First-principles data

Zn2OS (space group I-42d)
functional: PET-MAD-S 1.6 (machine-learned potential)
bulk modulus K: 109 GPa

HgInAsS (space group No. 160)
functional: PBEsol
V/N: 27.0 Å³/atom

M'-yttrium tantalate
functional: HSE06
calculated E_gap: 5.63 eV
measured: band gap 5.1 eV (powder, absorption edge and luminescence excitation)

Cs2CaMn2Te4 (space group No. 12)
functional: r2SCAN
remark: not the ground state
E_f: -1.20 eV per atom

SrMg2As2O8 (space group No. 148)
functional: HSE06
calculated minimum direct band gap: 5.605 eV

Zr6GeSb2 (space group No. 189), ordered P-62m structure with 42% unlike-atom pairs
functional: r2SCAN-L
remark: doubtful: it includes the strain energy of another functional's geometry
energy difference ΔE with respect to the P-62m arrangement having 50% dissimilar-atom pairs: 76.81 meV per atom

Ca3Ag2Ga (space group P4/mmm)
functional: revTPSS
remark: doubtful: it includes the strain energy of another functional's geometry
E_f: -0.29 eV per atom

BaYCu2Ga2 (space group P-3m1)
functional: PET-MAD-S 1.6 (machine-learned potential)
remark: without LO-TO splitting
highest optical phonon frequency at Γ: 199 cm⁻¹

W3VS8 (space group No. 187)
functional: HSE06+D3(BJ)
total magnetic moment per atom: 0.08 μB per atom

CaIn2I4 (space group No. 12)
functional: WC
remark: doubtful: it includes the strain energy of another functional's geometry
E_f: -1.09 eV per atom

AcFeO6I (space group No. 149)
functional: PBEsol
remark: doubtful
V/N: 13.7 Å³/atom

ErZrCo2 (space group No. 225)
functional: PBEsol+SOC
density of states within about 0.2 eV of the Fermi energy: 1.865 states/eV per atom
highest spin magnetic moment among all atomic sites: 2.427 Bohr magnetons
maximum on-site orbital magnetic moment (absolute value): 3.047 Bohr magnetons

AlInGa2PSb3 (space group No. 1), ordered P1 structure with 50% unlike-atom pairs
functional: PBEsol
calculated E_gap: 0.00 eV

PtMoO4 (space group No. 2)
functional: MS-PBEl
remark: doubtful: it includes the strain energy of another functional's geometry
E_f: -1.04 eV per atom

Rb2CaCl2I2 (space group No. 139)
functional: r2SCAN
conduction-band effective mass: 0.35 mₑ

Au3AgIn3Bi2 (space group No. 20)
functional: HSE06
density of states within about 0.4 eV of the Fermi energy: 0.316 states/eV per atom

Mo2SSe2Te (space group No. 156)
functional: evGW@r2SCAN
calculated minimum direct band gap: 1.190 eV

Tl2MnSnTe4 (space group I-42m)
functional: rSCAN
total magnetic moment per atom: 0.00 μB per atom

PdNi6Co3Sn2 (space group P-3m1)
functional: PBEsol+DMFT
calculated E_gap: 0.00 eV

CsHI2 (space group No. 140)
functional: LDA
Debye temperature from elastic constants: 104.0 K

hafnium oxide (space group No. 205), cell parameters taken from PtO2
functional: HSE06
conduction-band effective mass: 0.56 mₑ

LaCuO2 (space group No. 194)
functional: DD-RSH-CAM
calculated minimum direct band gap: 4.805 eV
median of the optical transition energies: 9.435 eV

Pt2Ni (space group No. 164)
functional: r2SCAN
a-axis length: 2.737 Å
cell length c: 6.547 Å
calculated density: 17.55 g/cc
average nearest-neighbour interatomic distance: 2.595 Å

Co7Sn (space group No. 225)
functional: SCAN
density of states within about 0.2 eV of the Fermi energy: 0.491 states/eV per atom
spin polarisation in the vicinity of the Fermi level: -19.69 %
highest spin magnetic moment among all atomic sites: 1.671 Bohr magnetons

C10H16N4O4 (space group No. 14)
functional: rVV10
remark: without LO-TO splitting
highest optical phonon frequency at Γ: 3108 cm⁻¹

Pd3Co2In2 (space group No. 12), +1.5% (100) biaxial strain
functional: MVS
spin polarisation in the vicinity of the Fermi level: -58.23 %
highest spin magnetic moment among all atomic sites: 1.978 Bohr magnetons

Ga4Al2P3As3 (space group No. 6), ε_[100] = +1.2%, uniaxial
functional: r2SCAN
d_max from As to its first coordination shell: 2.460 Å
average lateral strain: -0.274 %

Ba3Bi2 (space group No. 167)
functional: MACE-MPA-0 (machine-learned potential)
bulk modulus K: 17 GPa

RuNi4Al5 (space group No. 123), ε_[001] = +1.5%, uniaxial
functional: r2SCAN
a-axis length: 2.911 Å
cell length c: 14.31 Å
calculated density: 6.443 g/cc
average nearest-neighbour interatomic distance: 2.501 Å
shortest Ni–neighbor distance in the first coordination shell: 2.488 Å
d_max from Ni to its first coordination shell: 2.930 Å

BaAg2SnSe3Te (space group No. 1), -3% (001) biaxial strain
functional: HSE06
threshold energy for strong absorption (10 per micrometer): 2.570 eV
reflectance at 589 nm: 24.96 %
n(589 nm): 2.995
extinction coefficient at 589 nm: 0.076
n(193 nm): 2.006
extinction coefficient at 193 nm: 1.834

PbTi2SnO6 (space group No. 225)
functional: TASK
remark: doubtful
conduction-band effective mass: 0.74 mₑ

defect chalcopyrite mercury gallium selenide, ε_[001] = +1%, uniaxial
functional: PBEsol
V/N: 25.5 Å³/atom